At the r²SCAN level, Ti4AuTl3 (P4/mmm) shows a volume of 19 Å³/atom.

At the PBEsol level, RuNi2Pt2Pd (P4/mmm) shows a volume of 13 Å³/atom.

At the PBEsol level, Co1 Ge8 Ir1 Pd2 (C2) shows a volume of 16 Å³/atom.

At the OFR2 level, Mo5 V2 (C2/m) shows a volume of 15 Å³/atom.

According to r²SCAN, As1 Ir1 Te1 (Pca21) has a volume of 20 Å³/atom.

According to r²SCAN, Pt3 W2 (I4/mmm) has a volume of 15 Å³/atom.

According to r²SCAN+D3(BJ)+SOC, C7H8Se (P21) has a volume of 11 Å³/atom.

According to rVV10, H2 I4 La1 Sc1 (C2/m) has a volume of 27 Å³/atom.

At the PET-OMat-S (machine-learned potential) level, Cu1 In2 Sb1 (Amm2) shows a volume of 27 Å³/atom.

According to PBEsol, Cl6 Cs2 Fe1 Li1 (Fm-3m) (remark: not the ground state) has a volume of 25 Å³/atom.

Measurements on CO2 (Pa-3) find a volume of 14.82 Å³/atom (150 K, diffraction). At the PET-OMAD-S+D3(BJ) (machine-learned potential) level, CO2 phase I shows a volume of 15 Å³/atom.

According to r²SCAN, Ag2 Hf1 Se3 (C2/m) (at 1 GPa) has a volume of 23 Å³/atom.

According to r²SCAN, As2 In7 P5 (I-4m2) (+4.5% (100) biaxial strain) has a volume of 28 Å³/atom.

Measurements on Al2 C6 Cl10 N2 S4 (P-1) at ambient pressure find a volume of 22.63 Å³/atom (293 K, diffraction). According to rVV10, Al2 C6 Cl10 N2 S4 (P-1) (at 1 GPa) has a volume of 20 Å³/atom.

At the PET-OMat-S (machine-learned potential) level, Sc3 Se2 Te2 (C2/m) shows a volume of 26 Å³/atom.

According to r²SCAN, Ag2 Cd1 Ge1 S1 Se3 (Aem2) has a volume of 26 Å³/atom.

In experiments on Se1 Sn1 (Fm-3m), the volume is 27.27 Å³/atom (diffraction). According to PET-OMat-S (machine-learned potential), Se1 Sn1 (P-6m2) has a volume of 28 Å³/atom.

According to SevenNet-l3i5 (machine-learned potential), Na4BaAs2 (R-3m) has a volume of 28 Å³/atom.

According to GAM, C1 Sn1 (R3m) has a volume of 17 Å³/atom.

At the r²SCAN level, Ca3Mg2Ge4 (C2/m) shows a volume of 23 Å³/atom.

At the MACE-MPA-0 (machine-learned potential) level, W2C (P-31m) (+2% biaxial strain in the (11-20) plane) shows a volume of 13 Å³/atom.

At the r²SCAN+D3(BJ) level, C6H2Cl2N2O (P212121) shows a volume of 13 Å³/atom.

At the PET-MAD-S 1.6+D3(BJ) (machine-learned potential) level, Sr2MgI6 (C2/m) shows a volume of 41 Å³/atom.

At the MACE-MPA-0 (machine-learned potential) level, Co3 Hf2 Si1 (P63/mmc) shows a volume of 14 Å³/atom.